DFT (r2SCAN) run on LaBi2FeO6 [R3, #146], under 10 GPa finished: lattice parameter a = 5.873 angstrom, c-axis length = 13.63 angstrom, crystallographic density Dx = 8.670 g/cm³, nearest-neighbor distance averaged over all atoms = 2.103 angstrom, smallest first-neighbour distance of iron = 1.977 angstrom, longest Fe–neighbour distance in the first coordination sphere = 2.097 angstrom
PET-OMat-S (machine-learned potential) run on ordered Zr0.2Ti0.8N [C2/m, #12], -2% [010] uniaxial strain finished: strain energy = 4.647 meV/atom, tension-positive uniaxial stress = -7.418 GPa
PW91 run on CsCl-type ruthenium monosilicide, (110)-plane biaxial strain: +1.5% finished: electronic DOS in a window of about ±0.2 eV centered on the Fermi energy = 0.134 states/eV per atom, strain energy = 6.092 meV/atom, average in-plane stress (σxx + σyy)/2 (tensile > 0) = 5.280 GPa
GFN1-xTB (tight binding) run on TiMoS2Se2 [P3m1, #156], +1% [11-20] uniaxial strain (remark: doubtful: it relaxed to a cell whose proportions differ from the given one's by over 8%) finished: electronic DOS in a window of about ±0.4 eV centered on the Fermi energy = 0.459 states/eV per atom, strain energy = 0.725 meV/atom, tension-positive uniaxial stress = 1.067 GPa
HSE03 run on Cu2InGaO4 [P-3m1, #164], +2.4% equibiaxial strain in (10-10), other strain components zero (remark: doubtful: it includes the strain energy of another functional's geometry) finished: strain energy = 30.87 meV/atom
DFT (PBEsol) run on Ga5AlAs6 [Cm, #8] finished: lowest zone-centre optic mode frequency (negative when imaginary) = 53.57 cm-1
LAK run on TaNb3N4 [Pmm2] finished: electronic DOS in a window of about ±0.2 eV centered on the Fermi energy = 0.159 states/eV per atom
LAK run on RhNiAl2 [P4/mmm, #123] finished: electronic DOS in a window of about ±0.2 eV centered on the Fermi energy = 0.409 states/eV per atom, Fermi-surface average of vF = 4.763 10⁵ m/s
PET-MAD-S 1.6 (machine-learned potential) run on hafnium(IV) nitride (Hf3N4) [I-43d, #220] finished: formation energy per atom = -1.70 eV/atom
rev-vdW-DF2 run on GaTaSe4 [P2/m, #10], uniaxial strain ∥ [001]: +3%, transverse dimensions constant finished: electronic DOS in a window of about ±0.2 eV centered on the Fermi energy = 0.279 states/eV per atom, strain energy = 5.536 meV/atom, tension-positive uniaxial stress = 2.402 GPa
optB88-vdW run on FeO [P42/mmc] (remark: not the ground state) finished: electronic DOS in a window of about ±0.2 eV centered on the Fermi energy = 0.994 states/eV per atom, Fermi-surface average of vF = 1.626 10⁵ m/s, spin polarisation near the Fermi level = -68.22 %, largest single-site spin moment (m_max) = 2.085 Bohr magnetons; vs measured: FeO (Fm-3m): ordered moment 4.03 μB (for Fe, for the composition Fe₀.₉₉O, at 8 K, by neutron diffraction, on a powder)
DFT (PBEsol) run on Ni2InBi [P4mm, #99], under 4 GPa finished: electronic DOS in a window of about ±0.2 eV centered on the Fermi energy = 0.414 states/eV per atom, Fermi-surface average of vF = 5.362 10⁵ m/s
DFT-LDA run on antifluorite Be2Si, +1% equibiaxial strain in (001), other strain components zero finished: electronic DOS in a window of about ±0.2 eV centered on the Fermi energy = 0.135 states/eV per atom, strain energy = 1.649 meV/atom, average in-plane stress (σxx + σyy)/2 (tensile > 0) = 2.158 GPa
DFT (PBEsol) run on Mg2Cu3O5 [Imm2, #44] finished: electronic DOS in a window of about ±0.2 eV centered on the Fermi energy = 0.766 states/eV per atom
GW (G0W0@PBE) run on ordered Si0.5Ge0.5 [Pmma, #51] finished: calculated direct band gap = 1.083 eV
DFT (PBEsol) run on Mn2FeNi9 [Cmmm, #65], (001)-plane biaxial strain: +2% finished: calculated band-gap energy = 0.00 eV